First-principles data

formula  symmetry  case  method  result  experiment
MnCu$_{3}$Fe$_{6}$Al$_{6}$  #5  -1% biaxial strain in the (010) plane  PBEsol  a 4.877 Å; length of lattice vector b 16.30 Å; unit cell dimension c 4.877 Å; ρ$_{calc}$ 6.770 g/cm³; mean NN distance 2.404 Å; shortest Cu nearest-neighbour distance 2.439 Å  -
WMoRu5Ag  Amm2  +0.8% biaxial strain in the (001) plane  r2SCAN  a 4.418 Å; length of lattice vector b 5.580 Å; unit cell dimension c 9.419 Å; ρ$_{calc}$ 12.77 g/cm³; mean NN distance 2.681 Å; shortest Ru nearest-neighbour distance 2.637 Å  -
HfSnPt$_{2}$S$_{8}$  #10  -2% biaxial strain in the (001) plane  r2SCAN+rVV10  a 6.112 Å; length of lattice vector b 3.516 Å; unit cell dimension c 11.46 Å; ρ$_{calc}$ 6.366 g/cm³; mean NN distance 2.452 Å; shortest Hf nearest-neighbour distance 2.516 Å  -
C$_{4}$H$_{3}$BrN$_{2}$  #14  at 2 GPa  r2SCAN+D3(BJ)  a 5.969 Å; length of lattice vector b 12.05 Å; unit cell dimension c 6.613 Å; ρ$_{calc}$ 2.444 g/cm³; mean NN distance 1.243 Å; shortest N nearest-neighbour distance 1.329 Å  C4H3BrN2 (P21/c): a = 6.137 Å (single crystal, 193 K, single-crystal X-ray diffraction, on the paper's own axes)
Ca$_{3}$EuNi$_{4}$Ge$_{3}$  #63  -  PBE+U  a 4.191 Å; length of lattice vector b 10.57 Å; unit cell dimension c 19.87 Å  -
ordered GaTe$_{0.5}$S$_{0.5}$  #164  P-3m1 order with 0% unlike pairs  HSE06+D3  a 3.840 Å; unit cell dimension c 16.44 Å; ρ$_{calc}$ 4.732 g/cm³; mean NN distance 2.467 Å  -
ordered Hf$_{0.5}$Ti$_{0.5}$Si$_{2}$  #22  +2.4% biaxial strain in the (001) plane  r2SCAN  a 5.030 Å; length of lattice vector b 8.624 Å; unit cell dimension c 8.656 Å; ρ$_{calc}$ 5.991 g/cm³; mean NN distance 2.586 Å; shortest Si nearest-neighbour distance 2.565 Å  -
Ag$_{3}$Zn$_{2}$F$_{7}$  #139  at 4 GPa  r2SCAN  a 3.939 Å; unit cell dimension c 19.68 Å; ρ$_{calc}$ 6.388 g/cm³; mean NN distance 2.082 Å; shortest Ag nearest-neighbour distance 2.233 Å; longest center-to-vertex distance in the Ag coordination polyhedron 2.786 Å  -